First-principles data

formula & symmetry & system & experiment & theory & bulk elastic modulus [GPa] \\
\hline
Cd3BeS2Te2 & Pmm2 & - & - & PET-MAD-S 1.6 (machine-learned potential) & 52 \\
PbAl2ZrO6 & Amm2 & - & - & SevenNet-l3i5 (machine-learned potential) & 140 \\
Ag$_{2}$CdSiSTe$_{3}$ & No. 8 & - & - & PET-MAD-S 1.6 (machine-learned potential) & 45 \\
IrRh$_{6}$In & No. 123 & - & - & PBEsol & 262 \\
Y$_{6}$Fe$_{4}$AgAu & No. 139 & - & - & MACE-MPA-0 (machine-learned potential) & 49 \\
Pd2AlPb3 & Fmm2 & on the lattice of Pd2InPb3 & - & PBEsol & 66 \\
Mg$_{3}$CdPbO$_{6}$ & No. 160 & - & - & PET-OMat-S (machine-learned potential) & 82 \\
MnAu2Al & Pmmm & - & - & PBEsol & 142 \\
half-Heusler titanium nickel stannide & - & - & bulk modulus = 124.9 GPa & PBEsol & 138 \\
LaAgO & No. 129 & - & - & MACE-MPA-0 (machine-learned potential) & 53 \\
HfCu$_{4}$Zn & No. 216 & - & - & PET-OMat-S (machine-learned potential) & 133 \\
Ca$_{2}$CdZnO$_{2}$S$_{2}$ & No. 156 & - & - & rVV10 & 71 \\
CsHfCl$_{3}$ & No. 194 & - & - & MACE-MPA-0 (machine-learned potential) & 24 \\
VRuGa & No. 194 & - & - & r2SCAN & 217 \\
Lu$_{3}$O & No. 193 & on the lattice of Sc3O & - & r2SCAN & 126 \\
FeV$_{2}$InN & No. 123 & on the lattice of FeCo2InN & - & PET-OMat-S (machine-learned potential) & 263 \\
Ti$_{6}$Al$_{2}$O & No. 225 & - & - & PBEsol & 143 \\
BaTiP$_{2}$ & No. 166 & - & - & r2SCAN & 74 \\
BaBiPO$_{6}$ & No. 149 & - & - & r2SCAN & 104 \\
CdZrN$_{2}$ & No. 156 & - & - & PET-MAD-S 1.6 (machine-learned potential) & 166 \\
BSe (boron monoselenide) & No. 194 & - & - & r2SCAN+rVV10 & 108 \\
Zr$_{2}$Sn & No. 194 & on the lattice of Ti2Sn & - & HSE06 & 241 \\
Lu$_{2}$SSe$_{2}$ & No. 5 & - & - & SevenNet-l3i5 (machine-learned potential) & 45 \\
Co$_{2}$Ir$_{4}$GaAl & No. 123 & - & - & MACE-MPA-0 (machine-learned potential) & 259 \\